Calculated properties

According to HSE06, K2SnBr4 in C2/m, No. 12 has an a of 14.86 Å, a b-axis lattice constant of 4.359 Å, a c lattice constant of 9.191 Å, a ρ of 3.364 g/cm3, an average nearest-neighbor distance of 3.093 Å and a lattice parameter β (conventional cell) of 121.1 deg.
At the HSE12 level, FeSeS in P21/c, No. 14 shows a theoretical largest Eg near the Fermi energy of 2.756 eV and a theoretical HOMO-LUMO energy gap ΔEHL of 2.756 eV.
According to PBEsol, In replacing Ge (InGe) in Co2Ge (dicobalt germanide) in P4/nmm, No. 129 (on 1 of 8 sublattice sites) has a ΔE_sub of 1.44 eV.
According to PET-OMat-S (machine-learned potential), Fe2Co3Pt2 in C2/m, No. 12 has an average volume per atom of 11.8 Å3/atom.
At the HSE06 level, the (110) surface of YTaO4 in I41md (9.8 Å film) shows a theoretical direct gap Eg,dir of 5.460 eV. When bulk YTaO4 (C2/c) is measured, the optical gap is 5.0 eV (single crystal, absorption edge from Tauc plots of polarized transmittance).
At the HSE06 level, a CsRb4I5(11-20) slab in R-3m, No. 166 (t_film = 10.4 Å) shows an electron affinity χ of 1.55 eV.
According to r²SCAN, Mo replacing W (Mo(W)) in VWGeSi3 in Amm2, No. 38 (on 1 of 6 sublattice sites) has an a of 4.521 Å, a b-axis lattice constant of 4.536 Å, a c lattice constant of 7.884 Å, an average of the 10 shortest interatomic distances from the doping site of 2.613 Å and an atomic volume change ΔΩ/Ω0 of -0.040 %.
At the r²SCAN level, Mg2CdZnO4 in I-42m shows an average volume per atom of 12.8 Å3/atom.
At the r²SCAN level, a neutral Sn vacancy defect (VSn) (site 3 of 3) in Ba2AgZn3Sn4 in P-4m2, No. 115 (supercell size: 30 atoms) shows an electronic density of states near the Fermi level (within about 0.4 eV) of 0.373 states/eV per atom.
At the r²SCAN level, the (110) surface of Sr5Ca in P4/mmm (13.1 Å film) shows a workfunction of 2.63 eV.
According to r2SCAN+rVV10, VSnSe4 in P-1, No. 2 has an electronic density of states near the Fermi level (within about 0.4 eV) of 0.540 states/eV per atom, a spin polarization ratio near the Fermi energy of 55.20 %, a VRH shear modulus G of 16.12 GPa, a modulus of elasticity (Hill average) of 41.97 GPa, a largest atomic spin magnetic moment of 1.504 Bohr magnetons and a Poisson's ratio νH in the Hill approximation of 0.302.
According to LDA, S substituting for Te (site 4 of 5) in Ti3Te5 in P-1 (1 in 20) has an electronic density of states near the Fermi level (within about 0.4 eV) of 0.744 states/eV per atom.
At the DSH level, a neutral native Cl interstitial (Cl(i)) in PbCl2 (lead chloride) in Fm-3m, No. 225 (supercell size: 24 atoms) (remark: doubtful: the cell, or its vacuum, may be too small for this result) shows a theoretical largest Eg near the Fermi energy of 3.197 eV and a theoretical HOMO-LUMO energy gap ΔEHL of 1.917 eV. In the lab, undoped PbCl2 (orthorhombic, Pnma) shows a band gap of 4.86 eV (5 K, from n=1 and n=2 excitons, assumed hydrogenic, exciton series).
According to LDA, C replacing N (CN) in Zr3GeN in Cmcm, No. 63 (on 1 of 6 sublattice sites) (remark: doubtful: it includes the strain energy of another functional's geometry) has a ΔE_sub of 2.72 eV.
At the r²SCAN level, a Cd2STe(100) slab in Pmn21, No. 31 (t_film = 13.1 Å) shows a theoretical Eg of 1.77 eV.
According to r2SCAN+rVV10, a neutral Ir vacancy defect (VIr) in Ru2IrNiAl4 in R-3m, No. 166 (supercell size: 32 atoms) has an electronic density of states near the Fermi level (within about 0.4 eV) of 0.213 states/eV per atom.
At the LDA level, a neutral Ni vacancy defect (VNi) (11-fold site) in Ni8InSn2 in Immm, No. 71 (supercell size: 33 atoms) shows an electronic density of states near the Fermi level (within about 0.4 eV) of 0.952 states/eV per atom.
According to SevenNet-0 (machine-learned potential), a SrLa2(10-10) slab in P-3m1, No. 164 (t_film = 6.6 Å) has a surface energy per unit area of 0.24 J/m².
At the HSE06 level, MgCd3Te4 in Pm, No. 6 shows a theoretical largest Eg near the Fermi energy of 1.904 eV and a theoretical HOMO-LUMO energy gap ΔEHL of 1.904 eV.
At the HSE06 level, Cu replacing Au (CuAu) in PdAuO2 in P63/mmc, No. 194 (on 1 of 8 sublattice sites) shows a ΔE_sub of -0.76 eV.
According to r²SCAN, Sr2MgV2O8 in R-3m, No. 166 has an average volume per atom of 13.4 Å3/atom.
According to HSE06+D3, SnGeSe4 in P21/m, No. 11 has an a of 6.297 Å, a b-axis lattice constant of 3.700 Å, a c lattice constant of 12.80 Å, a ρ of 5.647 g/cm3, an average nearest-neighbor distance of 2.583 Å and a lattice parameter β (conventional cell) of 90.63 deg.
According to LDA, CdZn3Se4 in Cm, No. 8 has a theoretical largest Eg near the Fermi energy of 0.924 eV and a theoretical HOMO-LUMO energy gap ΔEHL of 0.924 eV. In experiments on CdZn3Se4 (alloy, F-43m), the band gap is 2.46 eV (film, 15 K, photoluminescence).
According to PET-MAD-S 1.6 (machine-learned potential), PbCd3S4 in Cm, No. 8 has an average volume per atom of 25.9 Å3/atom.
At the HSE06 level, a HfPtNiIn(110) slab in F-43m, No. 216 (t_film = 11.3 Å) (remark: doubtful: it includes the strain energy of another functional's geometry) shows a surface energy per unit area of 1.50 J/m².
According to r²SCAN, In replacing Mn (InMn) in TlCuMnSe2 in I-4m2, No. 119 (on 1 of 5 sublattice sites) (remark: not the ground state) has a ΔE_sub of 1.66 eV.
According to LDA, the (110) surface of HfSnS3Se in Imm2 (10.4 Å film) has an ionization potential (IP) of 6.04 eV.
According to TASK, a neutral Ag vacancy defect (VAg) (next to 11 Ag and 1 Pd) in PdAg8 in I4/mmm, No. 139 (supercell size: 27 atoms) has an electronic density of states near the Fermi level (within about 0.4 eV) of 0.217 states/eV per atom.
At the r2SCAN+SOC level, a neutral Te-on-Ti antisite in Ti3Te in Pm-3n (32-atom cell) shows an electronic density of states near the Fermi level (within about 0.4 eV) of 1.071 states/eV per atom.
According to Stillinger-Weber (force field), Cd3S2Se in Cc has an average volume per atom of 25.8 Å3/atom.
According to HSE06, Cl replacing I (ClI) (site 2 of 2) in EuLaI4 in C2/c, No. 15 (on 1 of 16 sublattice sites) has a spin polarization ratio near the Fermi energy of 19.28 %, a net μ_spin per cell of 28.63 Bohr magnetons and a largest atomic spin magnetic moment of 6.992 Bohr magnetons.
At the AM05 level, YbNi2Si2 in Fmmm, No. 69 shows an electronic density of states near the Fermi level (within about 0.4 eV) of 0.616 states/eV per atom.